Simulation summary

MnBiSbO6 [P312] by PET-OMat-S (machine-learned potential) → bulk modulus B 100 GPa
In2GaAl2Sb5 [R3m, rhombohedral], at 2 GPa by r²SCAN → relative volume variation -3.628 %
ScInGa2N4 [P3m1, trigonal] by r²SCAN → atomic volume 13.2 Å³/atom
Mn2CoSn [F-43m], +2% biaxial strain in the (111) plane, other dimensions held by MS-PBEl (remark: doubtful: the run may have ended in a false, metastable or unconverged electronic or spin state) → spin polarisation of the electronic states near the Fermi level -14.60 %, largest local spin magnetic moment μ_spin 3.768 μ_B
CaTiF5 [C2/c, monoclinic] by HLE17 → largest local spin magnetic moment μ_spin 0.952 μ_B
LiYNiSi [F-43m, cubic], on the lattice of LiYPdSi by GGA-PBEsol → softest optical mode frequency at q = 0 (negative if unstable) 130.0 cm⁻¹
Ge2As2Te5 [P-3m1, trigonal] by r2SCAN+rVV10 → calculated bandgap energy 0.30 eV
Hf2MnRh [P4/mmm, tetragonal], +1.6% uniaxial strain along [110] by GGA-PBEsol → atomic volume 16.0 Å³/atom
SbAuNiSn [P3m1, trigonal] by HSE (remark: without LO-TO splitting) → maximum zone-center phonon frequency (no LO-TO splitting) 214 cm⁻¹
Ca4H6BrCl [C2/m, monoclinic] by SevenNet-0 (machine-learned potential) → formation energy per atom -1.03 eV atom⁻¹
PbGe6Si [P3m1, trigonal] by DFT-LDA → atomic volume 24.1 Å³/atom
ZnSiO3 (zinc metasilicate) [R3c, rhombohedral] by HSE → atomic volume 8.4 Å³/atom [experimental value: ZnSiO3 (C2/c): volume 11.05 Å³/atom (diffraction)]
MnPt [Pmma] by PBEsol+DMFT (remark: not the ground state) → largest long-lived d-shell local moment in the paramagnetic state 3.914 μ_B, largest instantaneous d-shell moment m_inst 4.019 μ_B
Sr2AuCu [Fm-3m] by SCAN → calculated bandgap energy 0.00 eV
Na2CdZn3AlGaO8 [P1] by r²SCAN (remark: without LO-TO splitting) → maximum zone-center phonon frequency (no LO-TO splitting) 733 cm⁻¹
HfPtCuIn [F-43m, cubic] by MS1 → atomic volume 16.7 Å³/atom
AuPd2In3 [P4/mmm, tetragonal] by GGA-PBEsol → softest optical mode frequency at q = 0 (negative if unstable) 45.90 cm⁻¹, ab-plane electron-phonon resistivity at 300 K 13.90 μΩ cm, phonon-limited resistivity along the c axis at 300 K 18.00 μΩ cm, electron-phonon coupling strength λ 0.526, average distance an electron travels between collisions at 300 K 8.224 nm
Zr2Ti2CoIrSi4 [C222] by BLYP (remark: doubtful: it includes the strain energy of another functional's geometry) → formation energy per atom -0.53 eV atom⁻¹
LuScB4 [Pmmm, orthorhombic] by TM → density of electronic states g(E) within roughly 0.4 eV on either side of the Fermi level 0.288 states/eV per atom, mixing enthalpy with respect to P6/mmm ScB2 and P6/mmm LuB2 5.803 meV atom⁻¹
RbPt2Se3 [R-3m] by GGA-PBEsol → atomic volume 26.6 Å³/atom
In3GaAs2NSb [Cm, monoclinic] by SevenNet-0 (machine-learned potential) → formation energy per atom 0.03 eV atom⁻¹
CIN [R3m, rhombohedral], at 3 GPa by PET-MAD-S 1.6+D3(BJ) (machine-learned potential) (remark: without LO-TO splitting) → maximum zone-center phonon frequency (no LO-TO splitting) 2160 cm⁻¹ [experimental value: CIN (R3m) at ambient pressure: highest zone-centre phonon 2172 cm⁻¹ (78 K, Raman)]
CaMgSe2 [P4/mmm, tetragonal], -1% biaxial strain in the (100) plane by r²SCAN → c-axis length 5.679 Å, ρ_calc 3.973 g/cm³, mean nearest-neighbour distance 2.839 Å, minimum first-shell coordination distance d_min of Ca 2.839 Å, distance from calcium to the furthest atom in its first coordination sphere 2.861 Å, relative change in the (100) interplanar spacing 0.604 %
MgGa2HfO6 [R3, rhombohedral], -1.2% uniaxial strain along [11-20] by GGA-PBEsol → static dielectric constant 15.7